yttrium niobate (YNbO4) (Cmmm, No. 65) was studied in PBE, where its atomic volume equals 13.5 Å^3/atom. In the lab, YNbO4 (C2/c) shows a volume of 12.36 Å³/atom (diffraction).
ScAs (F-43m) was studied in r²SCAN, where its ΔEf equals -1.11 eV per atom. When ScAs (Fm-3m) is measured, the formation enthalpy is -268 kJ/mol (298 K).
Within PBE, lanthanum hexaboride (LaB6) (Pm-3m, No. 221) (on the lattice of SrB6) is found to have an electronic density of states near the Fermi level (within about 0.2 eV) of 0.136 states/eV per atom.
tantalum pentoxide (Ta2O5) (Pbam, No. 55) (-2% biaxial strain in the (001) plane) was studied in PBEsol, where its computed band gap equals 2.96 eV. Experiment gives unstrained Ta2O5 (phase not stated) a band gap of 3.9 eV.
Within PBE, MgZnBr4 (Cmmm, No. 65) is found to have an atomic volume of 27.6 Å^3/atom.
Within PBE, Er2Fe5Pb (Cmcm, No. 63) is found to have a ΔEf of 0.01 eV per atom.
Within PBEsol, GeZn2O3 (Cm, No. 8) is found to have a ΔEf of -1.29 eV per atom.
Within PBE, CdZnTe2 (P3m1, No. 156) (+1.5% biaxial strain in the (0001) plane) is found to have an atomic volume of 33.5 Å^3/atom.
B2 cobalt aluminide (on the lattice of CoGa) was studied in PBE, where its total magnetic moment per atom equals 0.00 μB/atom.
SnSi2O6 (C2, No. 5) was studied in PBEsol, where its unit-cell parameter a equals 9.200 Å, its b lattice parameter equals 4.869 Å, its unit-cell edge length c equals 5.686 Å, its ρ_calc equals 3.532 g cm⁻³, its mean nearest-neighbor separation equals 1.662 Å and its conventional unit-cell parameter β equals 90.72 °.
Within SCAN, TaRuCo2 (P4/mmm, No. 123) is found to have an electronic density of states near the Fermi level (within about 0.2 eV) of 0.869 states/eV per atom and an avg. Fermi velocity vF of 3.408 10⁵ m/s.
Within LDA, InGaPSb (Pmm2, No. 25) is found to have an incompressibility of 62 GPa.
Within PBE, Nb4CN3 (Pmm2) (at 3 GPa) is found to have an atomic volume of 11.0 Å^3/atom.
Within r²SCAN, K2NiP2O7 (P2_12_12, No. 18) is found to have a total magnetic moment per atom of 0.00 μB/atom.
Within PBE+D3, In2GaAlAs3P (Cm, No. 8) (+2.4% biaxial strain in the (001) plane) is found to have an electron effective mass m* of 0.04 m_0.
In3Al2Sb5 (I-4m2) was studied in AM05 (remark: doubtful: the gap is so narrow that the bands may be inverted), where its hole effective mass mh* harmonically averaged over directions equals 0.054 m_0.
Within HSE06@PBE, γ-gallium selenide (R3m, No. 160) (+3% biaxial strain in the (0001) plane, other dimensions held) is found to have a computed minimum direct energy gap of 0.879 eV. In experiments on unstrained GaSe (R3m), the band gap is 2.0 eV.
Within PBE, Ta2Nb4C3 (P-3m1) (-1.5% uniaxial strain along [1-100]) is found to have a ΔE vs. the undeformed cell of 3.288 meV per atom and a tension-positive uniaxial stress of -4.561 GPa.
MnFeAs (P4/nmm, No. 129) (+1.5% biaxial strain in the (001) plane) was studied in PBEsol, where its unit-cell parameter a equals 3.712 Å, its unit-cell edge length c equals 5.711 Å, its ρ_calc equals 7.838 g cm⁻³, its mean nearest-neighbor separation equals 2.374 Å, its d_min(Fe–first shell) equals 2.344 Å and its longest center-to-vertex distance in the Fe coordination polyhedron equals 2.625 Å. In the lab, unstrained MnFeAs (P4/nmm) shows a = 3.743, c = 5.995 Å (diffraction).
Within PBE, MnVP2 (P-3m1, No. 164) is found to have an electronic density of states near the Fermi level (within about 0.2 eV) of 0.727 states/eV per atom, an avg. Fermi velocity vF of 2.398 10⁵ m/s, a spin polarization P close to the Fermi level of -5.20 % and a maximum local spin moment of 1.832 μB.
Within AM05, InAlAsSb (P3m1, No. 156) (on the lattice of InAlPSb) is found to have a computed band gap of 0.16 eV.
Within PBEsol, lithium fluoride (LiF) (+1.6% uniaxial strain along [001]) is found to have a static dielectric constant κ of 9.7. Measurements on unstrained LiF (Fm-3m) find a static permittivity of 8.9 (table mostly at 300 K).
FeZrO3 (R-3) was studied in PBE+U, where its total magnetic moment per atom equals 0.00 μB/atom.
Within PBEsol, CdZnGa4O8 (F-43m, No. 216) (-1.2% uniaxial strain along [110]) is found to have an atomic volume of 10.9 Å^3/atom.
Within MACE-MPA-0 (machine-learned potential), LaYAl2O6 (P3m1, No. 156) (remark: without LO-TO splitting) is found to have a highest phonon wavenumber at q = 0 (without LO–TO splitting) of 675 cm⁻¹.
Sn5STe4 (I4/mmm, No. 139) (-1.5% uniaxial strain along [001]) was studied in PET-OMAD-S (machine-learned potential), where its atomic volume equals 29.1 Å^3/atom.
Hf2NbTi2C5 (Imm2, No. 44) (+2% biaxial strain in the (001) plane) was studied in r²SCAN, where its unit-cell parameter a equals 3.238 Å, its b lattice parameter equals 4.586 Å, its unit-cell edge length c equals 15.71 Å, its ρ_calc equals 8.624 g cm⁻³, its mean nearest-neighbor separation equals 2.235 Å and its d_min(C–first shell) equals 2.193 Å.
trigonal Te (P3121) was studied in PBE+D3(BJ) (remark: without LO-TO splitting), where its highest phonon wavenumber at q = 0 (without LO–TO splitting) equals 126 cm⁻¹. Experimentally, it has a highest zone-centre phonon of 142 cm⁻¹ (crystalline tellurium, Raman scattering).
Within PBEsol, cupric oxide (CuO) (P4_2/mmc, No. 131) is found to have an atomic volume of 10.7 Å^3/atom. Experimentally, CuO (C2/c) has a volume of 10.13 Å³/atom (diffraction).
Within HSE06, a sheet of Sn3SSe5 is found to have a computed minimum direct energy gap of 1.456 eV.
silver indium tungstate (AgInW2O8) (P2/c, No. 13) (-2.4% biaxial strain in the (001) plane) was studied in PBEsol, where its atomic volume equals 12.1 Å^3/atom. In experiments on unstrained AgInW2O8 (P2/c), the volume is 12.95 Å³/atom (diffraction).
cubic strontium titanate (+3% biaxial strain in the (001) plane) was studied in r2SCAN+D3(BJ) (remark: without LO-TO splitting), where its highest phonon wavenumber at q = 0 (without LO–TO splitting) equals 540 cm⁻¹. Measurements on unstrained SrTiO3 (cubic perovskite, Pm-3m) find a highest zone-centre phonon of 546 cm⁻¹ (earlier experimental reports).